{"formula": "PbSi5Ge6", "sg": "P3m1", "xc": "PET-MAD-S 1.6 (machine-learned potential)", "remark": "without LO-TO splitting", "maximum zone-center phonon frequency (no LO-TO splitting) [cm-1]": 404}
{"formula": "FeCoPtNi", "sg": "Pmmm", "case": "ε_biax = +1% in the (001) plane", "xc": "PET-OMat-S (machine-learned potential)", "strain energy per atom [meV/atom]": 2.065, "average in-plane stress (tensile positive) [GPa]": 2.601}
{"formula": "YRe2SiC", "sg": "Cmcm", "xc": "revPBE", "density of states within about 0.2 eV of the Fermi energy [states/eV per atom]": 0.434}
{"formula": "P2V2O7", "sg": "P21/c", "xc": "PBE+U", "length of lattice vector a [angstrom]": 4.571, "length of lattice vector b [angstrom]": 10.39, "c-axis lattice parameter [angstrom]": 5.410, "conventional unit-cell parameter β [°]": 96.50}
{"formula": "Cs2GeBrI5", "sg": "I4mm", "xc": "DFT-LDA", "theoretical density [g cm⁻³]": 5.299, "mean distance to the closest neighbouring atom [angstrom]": 2.934, "length of lattice vector a [angstrom]": 7.686, "c-axis lattice parameter [angstrom]": 11.17, "mean distance d_avg of the 6 nearest atoms from the Ge site [angstrom]": 2.700}
{"formula": "Co2NiSi6", "sg": "I4/mmm", "case": "+2% uniaxial strain along [100]", "xc": "DFT (PBE)", "calculated band gap [eV]": 0.0}
{"formula": "cubic Rb2S", "case": "at 3 gigapascals", "xc": "HSE06@PBE", "calculated smallest direct gap [eV]": 3.935}
{"formula": "cubic Rb2SiF6", "sg": "Fm-3m", "case": "+1% uniaxial strain along [001]", "xc": "DFT (PBE)", "strain energy per atom [meV/atom]": 0.071, "longitudinal stress in uniaxial tension (+) or compression (−) [GPa]": 0.201}
{"formula": "PtPdNi2Ge4", "sg": "Pm", "case": "[010] axis strained uniaxially by -0.75%", "xc": "DFT (PBEsol)", "density of states within about 0.2 eV of the Fermi energy [states/eV per atom]": 0.366, "strain energy per atom [meV/atom]": 0.271, "longitudinal stress in uniaxial tension (+) or compression (−) [GPa]": -0.765}
{"formula": "B2 ScAl", "xc": "PET-OMAD-S (machine-learned potential)", "remark": "without LO-TO splitting", "maximum zone-center phonon frequency (no LO-TO splitting) [cm-1]": 292}
{"formula": "cubic CdSe", "sg": "F-43m", "xc": "r2SCAN meta-GGA", "GH [GPa]": 15.08, "Young's modulus (Voigt–Reuss–Hill average) [GPa]": 41.26, "elastic constant C11 [GPa]": 63.09, "elastic constant C12 [GPa]": 46.42, "elastic constant C44 [GPa]": 22.42, "observed": "CdSe (F-43m): Young's modulus = 53 GPa (film, on GaSb (211)B substrate, nanoindentation); CdSe (P63mc): shear modulus = 15.3 GPa"}
{"formula": "KSnO3", "sg": "P4mm", "xc": "SevenNet-0 (machine-learned potential)", "ΔEf [eV per atom]": -1.3}
{"formula": "PtCoCuAl", "sg": "P4mm", "xc": "PET-OMat-S (machine-learned potential)", "ΔEf [eV per atom]": -0.3}
{"formula": "KAgSnF6", "sg": "F-43m", "xc": "PBE0@PBE", "calculated smallest direct gap [eV]": 4.516}
{"formula": "wurtzite CdS", "sg": "P63mc", "case": "+4.5% shear strain between [11-20] and [0001]", "xc": "Stillinger-Weber (force field)", "lowest optical-branch frequency at the BZ center (negative for an imaginary mode) [cm-1]": 95.72}
{"formula": "TiMoCu", "sg": "F-43m", "xc": "r2SCAN meta-GGA", "total magnetic moment per atom [μB per atom]": 1.0}
{"formula": "wurtzite GaAs", "sg": "P63mc", "xc": "PBE+D3", "cell volume per atom [Å3/atom]": 23, "observed": "GaAs (F-43m): volume = 22.59 Å³/atom (diffraction)"}
{"formula": "CrMoN2", "sg": "P3m1", "case": "-1.5% biaxial strain in the (0001) plane", "xc": "r2SCAN meta-GGA", "density of states within about 0.2 eV of the Fermi energy [states/eV per atom]": 0.480}
{"formula": "NdMn2Si2", "sg": "I4/mmm", "case": "[110] axis strained uniaxially by +1.5%", "xc": "DFT (PBEsol)", "cell volume per atom [Å3/atom]": 16, "observed": "unstrained NdMn2Si2 (I4/mmm): volume = 16.99 Å³/atom (diffraction)"}
{"formula": "ZrGeSi4N8", "sg": "Pm", "case": "ε_biax = -2.4% in the (001) plane", "xc": "DFT (PBE)", "electron band mass [m_0]": 0.97}
{"formula": "CrPtAs", "sg": "P-62m", "xc": "DFT (PBE)", "remark": "doubtful", "density of states within about 0.2 eV of the Fermi energy [states/eV per atom]": 0.266, "spin polarization near EF [%]": 22.82}
{"formula": "10H-SiC", "sg": "P3m1", "case": "ε_biax = +1.2% in the (0001) plane", "xc": "SevenNet-l3i5 (machine-learned potential)", "cell volume per atom [Å3/atom]": 11, "observed": "unstrained SiC (P3m1): volume = 10.34 Å³/atom (diffraction)"}
{"formula": "Pd7AuIn4", "sg": "P-6m2", "case": "at 8 gigapascals", "xc": "DFT (PBE)", "density of states within about 0.4 eV of the Fermi energy [states/eV per atom]": 0.348}
{"formula": "ZrHfSi2", "sg": "Pmmn", "xc": "PW91", "density of states within about 0.2 eV of the Fermi energy [states/eV per atom]": 0.408}
{"formula": "Mg3ZnO4", "sg": "Imm2", "case": "+2% strain along [100], no Poisson relaxation", "xc": "DFT (PBEsol)", "electron band mass [m_0]": 0.29}
{"formula": "Ag2GeS3", "sg": "Cc", "xc": "SevenNet-0 (machine-learned potential)", "ΔEf [eV per atom]": -0.2, "observed": "Ag2GeS3 (Cmc21): formation enthalpy = -198 kJ/mol (298 K, EMF)"}
{"formula": "InGa3O6", "sg": "R3", "case": "ε_biax = +3% in the (0001) plane", "xc": "GW (G0W0 from PBE)", "calculated band gap [eV]": 3.4, "observed": "(In0.25Ga0.75)2O3 (alloy): band gap = 4.55 eV (film)"}
{"formula": "CsBaSb4", "sg": "Pm", "case": "ε_biax = +0.5% in the (100) plane", "xc": "PBE+D3", "density of states within about 0.2 eV of the Fermi energy [states/eV per atom]": 0.305}
{"formula": "TiC", "sg": "P63/mmc", "xc": "revPBE", "remark": "doubtful: it includes the strain energy of another functional's geometry", "ΔEf [eV per atom]": -0.6, "observed": "TiC (Fm-3m): formation enthalpy = -183.5 kJ/mol (298 K)"}
{"formula": "EuCu", "sg": "Pm-3m", "xc": "r2SCAN meta-GGA", "total magnetic moment per atom [μB per atom]": 3.7}
{"formula": "SiNb2N3", "sg": "P-3m1", "xc": "MACE-MPA-0 (machine-learned potential)", "ΔEf [eV per atom]": -0.7}
{"formula": "Hf5C2N3", "sg": "R-3m", "case": "+1.2% biaxial strain in the (0001) plane", "xc": "optB88-vdW", "density of states within about 0.2 eV of the Fermi energy [states/eV per atom]": 0.230}